DFT results

Within DFT-PBEsol, Ba2MgSe2I2 (I4/mmm) (remark: without LO-TO splitting) is found to have an ω_max(Γ) of 300 cm^-1.
Within BEEF-vdW, TiAgAl2 (#187) (remark: without LO-TO splitting) is found to have an ω_max(Γ) of 324 cm^-1.
In experiments on Si0.5Ge0.5 (diamond-type random alloy, Fd-3m), the highest zone-centre phonon is 490 cm⁻¹ (film, 300 K, Raman scattering). Within GFN1-xTB (tight binding), zinc-blende SiGe ((110) in-plane biaxial strain of +1.2%) (remark: without LO-TO splitting) is found to have an ω_max(Γ) of 327 cm^-1.
Within DFT-r2SCAN, MgHfRhGa (#216) (remark: without LO-TO splitting) is found to have an ω_max(Γ) of 276 cm^-1.
AuCuAl2Se4 (#82) was studied in SevenNet-l3i5 (machine-learned potential) (remark: without LO-TO splitting), where its ω_max(Γ) equals 330 cm^-1.
Within DFT (LDA), Cu3Au-type HfIr3 (remark: without LO-TO splitting) is found to have an ω_max(Γ) of 181 cm^-1.
Within DFT-r2SCAN, NaAgCdPbO4 (#82) (remark: without LO-TO splitting) is found to have an ω_max(Γ) of 543 cm^-1.
Within PET-OMat-S (machine-learned potential), AuPd2Sn (#119) (remark: without LO-TO splitting) is found to have an ω_max(Γ) of 152 cm^-1.
Within rev-vdW-DF2, AlSI (C2/m) (remark: without LO-TO splitting) is found to have an ω_max(Γ) of 444 cm^-1.
Within PET-MAD-S 1.6 (machine-learned potential), Zr2Ag3 (#129) ((100) in-plane biaxial strain of +2%) (remark: without LO-TO splitting) is found to have an ω_max(Γ) of 198 cm^-1.
Within EAM (force field), NiPt3 (Pmmm) (on the lattice of NiCu3) (remark: without LO-TO splitting) is found to have an ω_max(Γ) of 291 cm^-1.
Ti4Bi2Sb5As (#38) ((010) in-plane biaxial strain of +1.2%) was studied in DFT-PBEsol (remark: without LO-TO splitting), where its ω_max(Γ) equals 270 cm^-1.
Cd3Zn2S4Se (#160) (-1.5% [11-20] uniaxial strain) was studied in DFT-r2SCAN (remark: without LO-TO splitting), where its ω_max(Γ) equals 335 cm^-1.
Ti2AlN MAX phase was studied in DFT (LDA) (remark: without LO-TO splitting), where its ω_max(Γ) equals 634 cm^-1.
Within PET-OMat-S (machine-learned potential), corundum vanadium(III) oxide ((11-20) in-plane biaxial strain of +2%, no out-of-plane cell relaxation) (remark: doubtful: it relaxed to a cell whose proportions differ from the given one's by over 8%; without LO-TO splitting) is found to have an ω_max(Γ) of 616 cm^-1.
Ta3ZrC4 (#187) was studied in PET-MAD-S 1.6 (machine-learned potential) (remark: without LO-TO splitting), where its ω_max(Γ) equals 682 cm^-1.
Ga5PAs4 (#119) ((001) in-plane biaxial strain of -0.8%) was studied in GFN1-xTB (tight binding) (remark: without LO-TO splitting), where its ω_max(Γ) equals 318 cm^-1.
Within DFT-r2SCAN, Sc3InO6 (#148) (remark: without LO-TO splitting) is found to have an ω_max(Γ) of 674 cm^-1.
Within DFT-r2SCAN, RbCd4P2As (#166) ((0001) in-plane biaxial strain of +1.5%, no out-of-plane cell relaxation) (remark: without LO-TO splitting) is found to have an ω_max(Γ) of 271 cm^-1.
GaAl3PSb3 (#8) was studied in DFT-r2SCAN (remark: without LO-TO splitting), where its ω_max(Γ) equals 405 cm^-1.
Within rVV10, TaNb2S2Se4 (P3m1) (remark: without LO-TO splitting) is found to have an ω_max(Γ) of 354 cm^-1.
TiO (P-62m) (-2.4% biaxial strain in the (10-10) plane, other dimensions held) was studied in PET-MAD-S 1.6 (machine-learned potential) (remark: without LO-TO splitting), where its ω_max(Γ) equals 632 cm^-1.
Cd3ZnSe4 (#156) was studied in DFT-PBEsol (remark: without LO-TO splitting), where its ω_max(Γ) equals 219 cm^-1.
Mg2Pb3S3Se2 (#166) was studied in DFT-r2SCAN (remark: without LO-TO splitting), where its ω_max(Γ) equals 303 cm^-1.
MgAg2SiTe4 (#121) was studied in PET-OMat-S+D3(BJ) (machine-learned potential) (remark: without LO-TO splitting), where its ω_max(Γ) equals 353 cm^-1.
Within DFT-r2SCAN, In4N3P (P3m1) (remark: without LO-TO splitting) is found to have an ω_max(Γ) of 553 cm^-1.
Within DFT-PBEsol, Ti2HfN3 (#71) (remark: without LO-TO splitting) is found to have an ω_max(Γ) of 590 cm^-1.
anti-ThCr2Si2-type La2BiO2 ((001) in-plane biaxial strain of -0.8%) was studied in DFT-r2SCAN (remark: without LO-TO splitting), where its ω_max(Γ) equals 441 cm^-1.
MoAl3 (P63/mmc) was studied in PET-OMat-S (machine-learned potential) (remark: without LO-TO splitting), where its ω_max(Γ) equals 362 cm^-1.
tetragonal WO3 (P4/ncc) was studied in PET-OMAD-S (machine-learned potential) (remark: without LO-TO splitting), where its ω_max(Γ) equals 1045 cm^-1.
nickel dioxide (#186) ((0001) in-plane biaxial strain of +1.5%, no out-of-plane cell relaxation) was studied in rVV10 (remark: doubtful: it relaxed to a cell whose proportions differ from the given one's by over 8%; without LO-TO splitting), where its ω_max(Γ) equals 611 cm^-1.
RbNaTeCl6 (P312) (-2.4% uniaxial strain along [1-100]) was studied in DFT-r2SCAN (remark: without LO-TO splitting), where its ω_max(Γ) equals 278 cm^-1.